compound  symmetry  case  functional  volume per atom [A^3/atom]  measured
SrBiNO2  I4/mcm  -  GGA-PBE  16  -
spinel Si3N4  -  -  LDA  8  Si3N4 (P63/m): volume 10.40 Å³/atom (295 K, diffraction)
ordered GaAs0.75P0.25  P-43m  -  GFN1-xTB (tight binding)  24  -
FePI  Pmn21  [010] axis strained uniaxially by +1%  r²SCAN  18  -
Ag2MnSn2F14  C2/m  -  PBE+U  15  -
MnCoPtNi  Pmm2  -  PET-OMat-S (machine-learned potential)  13  -
ordered Hf0.5Zr0.25Ti0.25O2  C2/m  (001) in-plane biaxial strain of -1.5%  PET-OMAD-S+D3(BJ) (machine-learned potential)  12  -
MgZrN2  R-3m  -  GGA-PBE  12  -
B19 MoPt  -  -  PET-OMAD-S (machine-learned potential)  15  -
zinc-blende ZnSe  F-43m  +1% uniaxial strain along [111]  MACE-MPA-0 (machine-learned potential)  24  unstrained ZnSe (F-43m): volume 22.76 Å³/atom (diffraction)
21R-SiC  -  (0001) in-plane biaxial strain of -0.8%  Tersoff (force field)  10  unstrained SiC (P3m1): volume 10.34 Å³/atom (diffraction)
hexagonal Ge2Bi2Te5  -  (0001) in-plane biaxial strain of -1%  r²SCAN+rVV10  31  -
In8P5As3  Pm  +0.8% uniaxial strain along [100]  GGA-PBE  28  -
CdZn2S3  P3m1  [1-100] axis strained uniaxially by -3.6%  PET-OMat-S (machine-learned potential)  22  -
M'-YTaO4  -  (100) in-plane biaxial strain of +0.5%  AM05  12  unstrained YTaO4 (P2/c): volume 12.21 Å³/atom (diffraction)
ordered Ga0.75Al0.25Sb  P-4m2  -  GGA-PBE  30  -
In5Sb4Bi  R3m  (0001) in-plane biaxial strain of +2.4%  PBE+D3(BJ)  37  -
NiSiC  F-43m  -  MACE-MPA-0 (machine-learned potential)  10  -
orthorhombic NiSi  Pnma  [001] axis strained uniaxially by +1.2%  PW91  12  unstrained NiSi (Pnma): volume 12.09 Å³/atom (diffraction)
TiNiAl2  I4/mmm  -  GGA-PBE  14  -
Ga4Al3As7  Cm  (100) in-plane biaxial strain of -2.4%  MACE-MPA-0 (machine-learned potential)  23  -
YHF  F-43m  -  LDA  12  -
HfTaO4  P21/c  -  GGA-PBEsol  12  -
ordered Sn0.5Ge0.5Se2  P-3m1  [0001] axis strained uniaxially by +2.4%  rev-vdW-DF2  25  -
FeRuCo3Ni3  P-4m2  [100] axis strained uniaxially by +2%  GGA-PBE  11  -
ordered AlP0.6As0.4  R3m  -  PET-OMat-S+D3(BJ) (machine-learned potential)  21  -
ordered WS0.75Se1.25  Cm  (100) in-plane biaxial strain of -1.5%  GFN1-xTB (tight binding)  18  -
ordered SnS0.6Se1.4  P3m1  (0001) in-plane biaxial strain of +3%  LDA  24  -
HfTi4NbC6  P3m1  -  PET-MAD-S 1.6 (machine-learned potential)  11  -
ordered LiTa0.5Nb0.5O3  P4/m  -  GGA-PBE  12  -
Ba7V2Al11  P-3m1  -  GGA-PBE  27  -
rutile TaO2  -  -  PET-MAD-S 1.6 (machine-learned potential)  12  TaO2 (I41/a): volume 11.31 Å³/atom (diffraction)